Computed values

crystal  space group  system  method  remark  result  expt.
Zr-Ni-Cu-Ga compound Zr2Ni3CuGa2  #156  (11-20) facet, thickness t = 10.2 Å  HSE06  -  electronic DOS in a window of about ±0.2 eV centered on the Fermi energy 0.507 states/eV per atom  -
Mn3Sb2 (manganese antimonide)  #166  -  r2SCAN  doubtful  lowest optical phonon frequency at Γ (imaginary shown as negative) 54.90 cm-1  -
BaCaAu2  P4/mmm  (110) surface, 8.0 Å film  PBEsol  -  surface energy γ 0.59 J/m2  -
Mg3Pt12Ge (magnesium platinum germanide)  #123  point defect C_i⁰, 32-site supercell, all Δμ = 0 relative to the elemental phases  TM  doubtful: it includes the strain energy of another functional's geometry  formation enthalpy 1.53 eV  -
BaSbAs  P21/m  (010) surface, 10.7 Å film  r2SCAN  -  mean nearest-neighbor separation 2.862 Å; slab thickness d between the centres of the outermost atoms 8.638 Å; shortest interatomic distance d_min 2.403 Å  -
Ti-W-Ru compound Ti4WRu3  #123  -  PBEsol  -  elastic stiffness constant C33 385.4 GPa; elastic stiffness constant C44 91.94 GPa; VRH Poisson's ratio 0.304; longitudinal wave velocity of the polycrystalline aggregate 6.103 km/s; transverse acoustic velocity vT in polycrystalline form 3.237 km/s; Debye temperature ΘD from the average sound velocity 441.8 K  -
CsKPdH2  I4mm  neutral K-on-Cs antisite, 25-atom cell, from the pure elements  LDA  doubtful: it includes the strain energy of another functional's geometry  formation enthalpy 0.18 eV  -
Hf6IrSb2 (hafnium iridium antimonide)  #157  point defect V_Hf⁰ (14-fold site), 27-site supercell, all Δμ = 0 relative to the elemental phases  HSE06  doubtful: it includes the strain energy of another functional's geometry  formation enthalpy 2.97 eV  -
MgZn3Se3Te  #160  (11-20) facet, thickness t = 8.2 Å  PBEsol  -  surface energy γ 0.37 J/m2  -
karrooite (MgTi2O5)  Cmcm  Sb substituting for Ti, 1 in 12  PBEsol  -  cell spin magnetic moment 0.947 μB; largest atomic spin magnetic moment 0.115 μB  -
K2LiScCl6  I4/m  (100) surface, 10.3 Å film  PBEsol  -  calculated bandgap 3.26 eV  -
K4Ru2OCl10  I4/mmm  Se substituting for Cl (1-fold site), 1 in 20  r2SCAN  -  ΔE_sub 1.92 eV  -
Ca-Sc-Pt-Al compound CaScPt2Al  #119  -  HSE06  -  electronic DOS in a window of about ±0.2 eV centered on the Fermi energy 0.395 states/eV per atom  -
WMo3S6Te2  Pm  Fe substituting for Mo (site 1 of 3), 1 in 6  r²SCAN+rVV10  -  length of lattice vector a 5.634 Å; lattice constant b 3.254 Å; c 13.09 Å; average distance from the dopant site to its 6 nearest neighbors 2.458 Å; relative change in volume per atom -0.428 %  -
Pb3Sn2Se2Te3  #12  (100) facet, thickness t = 19.1 Å  HSE12  -  calculated Eg (direct) 0.621 eV  -
AcCd2BiO6 (actinium cadmium bismuth oxide)  #146  point defect Ga_Cd (site 2 of 2), substitution level 1/6  r2SCAN  doubtful: the moment doesn't fit the electron count, so bands are partly filled on this k-mesh  cell spin magnetic moment 0.875 μB; largest atomic spin magnetic moment 0.180 μB  -
Ga2TeSe2  #1  -  PET-OMat-S+D3(BJ) (machine-learned potential)  -  cell volume per atom 26.7 Å^3/atom  Ga2TeSe2 (I41md): volume 28.26 Å³/atom (diffraction)
VRh2Ga  P4/mmm  (110) surface, 7.9 Å film  PBEsol  -  work function φ 4.74 eV  -
Rb2Cu2ZrS4 (rubidium copper zirconium sulfide)  #12  -  MVS  -  calculated bandgap 0.23 eV  -
WMo2Se2Te4  #187  point defect As_Te (site 2 of 2), substitution level 1/16  PET-OMat-S (machine-learned potential)  doubtful: it includes the strain energy of another functional's geometry  ΔE_sub 0.46 eV  -
Cu3AlS4  I-42m  -  PBEsol+DMFT  -  largest long-lived d-shell local moment in the paramagnetic state 0.037 μB; largest equal-time local magnetic moment of any d shell 0.487 μB  -
SrGeSe3  #12  point defect V_Sr⁰, cell size N_atoms = 30  LDA  doubtful  cell spin magnetic moment 0.310 μB; largest atomic spin magnetic moment 0.050 μB  -
SrY2S3 (strontium yttrium sulfide)  #164  (11-20) facet, thickness t = 4.0 Å  r²SCAN+SOC  doubtful: it includes the strain energy of another functional's geometry  surface energy γ 1.01 J/m2  -
Pb2Ti3O8  C2/m  (110) surface, 10.6 Å film  HSE06  -  surface energy γ 0.54 J/m2  -
Ta2MoSi2C5  #156  -  HSE06  -  heat of formation 0.16 eV/atom  -
Hf5CdSi4 (hafnium cadmium silicide)  #1  near pair  SCAN+rVV10  doubtful: it includes the strain energy of another functional's geometry  pairwise interaction energy ΔE_int (positive = repulsive) 1.495 eV  -
Ba3CaSe4 (barium calcium selenide)  #65  -  DSH  -  calculated maximum bandgap in the neighbourhood of the Fermi energy 3.402 eV; calculated HOMO-LUMO gap 3.402 eV  -
KAgInCl6 (potassium silver indium chloride)  #5  (100) facet, thickness t = 6.9 Å  r²SCAN+SOC  doubtful: it includes the strain energy of another functional's geometry  surface energy γ 0.15 J/m2  -
GdAlO3 (gadolinium aluminum oxide)  #74  -  Hartree-Fock  -  largest atomic spin magnetic moment 7.005 μB  GdAlO3 (Pnma): ordered moment 6.1 μB (for Gd, below 0.83 of the Néel temperature, neutron diffraction)
GdScSi (gadolinium scandium silicide)  #139  -  HSE06  -  electronic DOS in a window of about ±0.2 eV centered on the Fermi energy 0.289 states/eV per atom; spin polarization around the Fermi energy 54.48 %; largest atomic spin magnetic moment 7.400 μB  -
Ti-Fe-Rh compound Ti3FeRh2  #123  (110) facet, thickness t = 6.2 Å  HSE06  doubtful  electronic DOS in a window of about ±0.2 eV centered on the Fermi energy 0.602 states/eV per atom  -
Mg4AlTaO8  F-43m  -  MS-B86bl  -  calculated maximum bandgap in the neighbourhood of the Fermi energy 4.607 eV; calculated HOMO-LUMO gap 4.607 eV  -